Computed values

[r2SCAN] orthorhombic Al3N4Zr12 (space group Pmm2): atomic volume = 18.0 Å^3/atom
[r2SCAN+rVV10] cubic AsPdSb (space group P213): G = 49 GPa, elastic modulus (E) = 127 GPa
[r2SCAN+U] monoclinic NiO6Si2Sr (space group C2/c): enthalpy of formation = -2.87 eV atom⁻¹
[r2SCAN] orthorhombic CsIr2Si7Sr2 (space group Cmcm): G = 25 GPa, elastic modulus (E) = 61 GPa
[r2SCAN] orthorhombic IrNd2 (space group Pnnm): compression modulus = 71 GPa
[learned potential, on a structure that it relaxed and DFT didn't] tetragonal N15Ti16(001) slab (space group P4/mmm): machine-learning force field (MLFF) adsorption energy ΔE_ads of H at a geometry relaxed only with the MLFF = 0.24 eV, machine-learning force field (MLFF) adsorption energy ΔE_ads of N at a geometry relaxed only with the MLFF = 1.49 eV, E_ads(H) − E_ads(N) from an MLIP (MLIP-relaxed structure, no DFT relaxation) = -1.25 eV
[r2SCAN] hexagonal CGe3La5(21-30) slab (space group P63/mcm): surface energy σ = 0.90 J/m^2
[r2SCAN+rVV10] tetragonal Ag4Al5PS8 (space group I-4m2), non-spin-polarized: mass density = 3.77 g/cm3, cohesive energy per atom = 4.17 eV atom⁻¹
[r2SCAN] orthorhombic LaNi2Zn5 (space group Immm): net spin moment = 0.00 Bohr magnetons per atom
[r2SCAN] Ca2RhH6 (space group Fm-3m): mass density = 3.38 g/cm3, decomposition energy (negative if stable) = -7 meV/atom, cohesive energy per atom = 3.27 eV atom⁻¹, total DOS at the Fermi energy = 0.15 per eV per atom
[r2SCAN] cubic Ag8Bi7Cl48Cs16Tl(111) slab (space group Fm-3m) (remark: may be polar): surface energy σ = 0.27 J/m^2
[r2SCAN] monoclinic Mo3Re2W3Zr4(10-1) slab (space group C2/m): surface energy σ = 3.16 J/m^2
[r2SCAN+U] Co2P2O7 (space group P21/c), neutral O vacancy, O-rich: formation energy = 4.24 eV
[r2SCAN] orthorhombic B11Hf7Rh2 (space group Cmcm): enthalpy of formation = -1.02 eV atom⁻¹
[PBEsol] cubic AgLa2O11Sb3 (space group Pn-3): net spin moment = 0.00 Bohr magnetons per atom
[HSE06] KNaTiO2(O2) (space group Cc): net spin moment = 0.00 Bohr magnetons per atom
[a fit to the RPA's screening (on r2SCAN's bands)] triclinic F16SeW3 (space group P1): screening parameter μ = 1.34 Å⁻¹
[r2SCAN+rVV10] monoclinic Hg2O4S3 (space group P21/m): enthalpy of formation = -0.86 eV atom⁻¹
[r2SCAN] orthorhombic CsInO2 (space group Pna21): enthalpy of formation = -1.67 eV atom⁻¹
[RPBE] Sr6Bi3O (space group Cmc21), (221) surface: RPBE E_ads(N2, molecular) = -0.21 eV
[r2SCAN+U+rVV10] Tl2W2O7 (space group P-1): mass density = 8.69 g/cm3
[HSE06] In4TiO4 (space group I-4): computed energy band gap = 0.00 eV
[r2SCAN] rhombohedral BaF6Os (space group R-3): atomic volume = 14.3 Å^3/atom
[r2SCAN+rVV10] orthorhombic CsI6RbSn2 (space group Pmc21): computed direct band gap = 1.00 eV [lab value: Cs0.5Rb0.5SnI3 (alloy, Pnma): band gap = 1.5 eV (film, photoluminescence peak)]